TiMo6 [Fmmm, no. 69], under biaxial strain of -2.4% in the (010) plane by PBEsol -> a 3.051 Å, b 4.561 Å, cell length c 30.09 Å, calculated density 9.890 g cm⁻³, mean distance to the closest neighbouring atom 2.631 Å, shortest Mo–X distance (X in the first shell) 2.623 Å
V2O5, isolated sheet, +1.5% uniaxial strain along the shortest lattice vector by PBE -> a 3.638 Å, b 11.16 Å, mean distance to the closest neighbouring atom 1.701 Å, thickness t measured between outermost atomic centres 4.490 Å, shortest V–X distance (X in the first shell) 1.574 Å, d_max from V to its first coordination shell 1.574 Å
GeSi7 [Cmm2, no. 35], pressurized to 4.5 GPa by PBE -> a 3.835 Å, b 9.319 Å, cell length c 9.386 Å, calculated density 2.666 g cm⁻³, mean distance to the closest neighbouring atom 2.331 Å, shortest Si–X distance (X in the first shell) 2.319 Å
Pt5Se4 [P21/c, no. 14], under biaxial strain of -1.5% in the (001) plane by r²SCAN -> a 6.515 Å, b 4.588 Å, cell length c 11.36 Å, calculated density 12.87 g cm⁻³, mean distance to the closest neighbouring atom 2.433 Å, shortest Pt–X distance (X in the first shell) 2.426 Å; vs lab value: Pt5Se4 (P21/c): a = 6.577, b = 4.61, c = 11.122 Å (X-ray diffraction, on the paper's own axes); unstrained Pt5Se4 (P21/c): density 12.98 g/cm³ (X-ray density, X-ray diffraction)
PtNi7Si4 [P-3m1, no. 164], pressurized to 5 GPa by PBE -> a 3.910 Å, cell length c 10.16 Å, calculated density 8.869 g cm⁻³, mean distance to the closest neighbouring atom 2.337 Å, ⟨d⟩ from the Pt site to its 14 NNs 2.661 Å
Nb3RuN4 [P3m1], +1.5% biaxial strain in the (0001) plane by PBEsol -> a 3.152 Å, cell length c 9.885 Å, calculated density 8.510 g cm⁻³, mean distance to the closest neighbouring atom 2.142 Å, shortest Nb–X distance (X in the first shell) 2.145 Å, d_max from Nb to its first coordination shell 2.329 Å
TiTa2NbC4 [Cm, no. 8], under biaxial strain of +1.5% in the (010) plane by PBEsol -> a 10.50 Å, b 3.095 Å, cell length c 5.482 Å, calculated density 10.42 g cm⁻³, mean distance to the closest neighbouring atom 2.205 Å, shortest Ti–X distance (X in the first shell) 2.194 Å
Fe3Ni3Si2 [Pmmm], -2% biaxial strain in the (100) plane by PBE -> a 3.541 Å, b 3.567 Å, cell length c 6.971 Å, calculated density 7.540 g cm⁻³, mean distance to the closest neighbouring atom 2.470 Å, shortest Fe–X distance (X in the first shell) 2.464 Å
PtNiGe2 [Pmn21, no. 31] by PBEsol -> a 3.613 Å, b 5.494 Å, cell length c 5.931 Å, calculated density 11.26 g cm⁻³, mean distance to the closest neighbouring atom 2.416 Å, shortest Pt–X distance (X in the first shell) 2.405 Å
Zr2CN [P4/mmm, no. 123] by PBEsol -> a 3.260 Å, cell length c 4.612 Å, calculated density 7.061 g cm⁻³, mean distance to the closest neighbouring atom 2.305 Å, shortest C–X distance (X in the first shell) 2.305 Å, d_max from C to its first coordination shell 2.306 Å
Cd3HgS2Se2 [Pmm2, no. 25], under biaxial strain of +1.5% in the (100) plane by PBEsol -> a 4.158 Å, b 4.286 Å, cell length c 12.07 Å, calculated density 5.864 g cm⁻³, mean distance to the closest neighbouring atom 2.579 Å, shortest Hg–X distance (X in the first shell) 2.577 Å
W2MnAlO8 [Pc, no. 7] by PBE+U -> a 5.125 Å, b 5.666 Å, cell length c 10.47 Å, angle between the a and c axes of the conventional cell 117.7 °
TiTaC2 [R-3m], +0.8% uniaxial strain along [1-100] by PBEsol -> a 3.116 Å, cell length c 30.16 Å, calculated density 9.979 g cm⁻³, mean distance to the closest neighbouring atom 2.182 Å, shortest Ta–X distance (X in the first shell) 2.193 Å, d_max from Ta to its first coordination shell 2.223 Å
VSnS4, isolated sheet by PBEsol -> a 3.402 Å, b 6.220 Å, mean distance to the closest neighbouring atom 2.395 Å, thickness t measured between outermost atomic centres 2.866 Å, shortest S–X distance (X in the first shell) 2.354 Å, d_max from S to its first coordination shell 2.580 Å
vacancy-ordered double perovskite Cs2PtI6, under biaxial strain of +1.6% in the (111) plane by r²SCAN -> a 11.66 Å, calculated density 5.127 g cm⁻³, mean distance to the closest neighbouring atom 3.010 Å, shortest Cs–X distance (X in the first shell) 4.083 Å, d_max from Cs to its first coordination shell 4.160 Å, lattice strain Δd/d_0 of the (111) planes -0.872 %; vs lab value: unstrained Cs2PtI6 (Fm-3m): a = 11.158 Å (diffraction)
TaGe2 [P6222, no. 180], +0.5% uniaxial strain parallel to [0001] by r²SCAN -> a 4.967 Å, cell length c 6.777 Å, calculated density 11.22 g cm⁻³, mean distance to the closest neighbouring atom 2.669 Å, shortest Ge–X distance (X in the first shell) 2.662 Å, d_max from Ge to its first coordination shell 2.894 Å; vs lab value: unstrained TaGe2 (CrSi2 type, P6222): a = 4.958, c = 6.751 Å, density 11.28 g/cm³ (pycnometric)